Within PBEsol, orthorhombic SnPtO4 (Cmmm) ((100) in-plane biaxial strain of +1.5%, no out-of-plane cell relaxation) is found to have a calculated band gap of 0.0 eV.
Within HSE06, LiBrF6 (R-3m) is found to have a volume of 17 Å³/atom.
Within Stillinger-Weber (force field), CdHgZn2Te4 (Aem2) (Cm order with 62% unlike pairs) is found to have a bulk modulus of 48 GPa.
Within PBEsol, orthorhombic PbHg4SeTe4 (Imm2) is found to have a calculated smallest direct gap of 0.595 eV.
Within HSE06, orthorhombic CrAu2 (Pnma) (at p = 12 GPa) is found to have a magnetic moment of 0.0 μB/atom.
Experimentally, C10H16N4O4 (P21/c) at ambient pressure has a volume of 9.47 Å³/atom (100 K, diffraction). C10H16N4O4 (P21/c) (at 3 GPa) was studied in rVV10, where its volume equals 8 Å³/atom.
Within PET-OMat-S (machine-learned potential), rhombohedral AgCu2In4 (R-3m) (remark: without LO-TO splitting) is found to have a highest zone-center phonon of 169 cm-1.
Within rev-vdW-DF2, monoclinic La4SiGeBr4 (P2/m) (+1.2% [100]/[010] shear strain) is found to have a calculated band gap of 0.3 eV.
tetragonal Cs4KCuO2S (P4/mmm) was studied in r²SCAN, where its electron effective mass equals 0.57 m_e.
FePd7 (Fm-3m) (+2.25% biaxial strain in the (110) plane) was studied in HSE06 (remark: doubtful: the cells may be in different spin or electronic states, so their differences needn't come from the stated change), where its magnetic moment equals 0.7 μB/atom.
Within MS2, tetragonal Ba2HfGeO6 (P4/mmm) (uniaxially strained by +2% along [100]) is found to have a volume of 13 Å³/atom.
orthorhombic B5PAs2Sb2 (Imm2) was studied in PBEsol, where its volume equals 15 Å³/atom.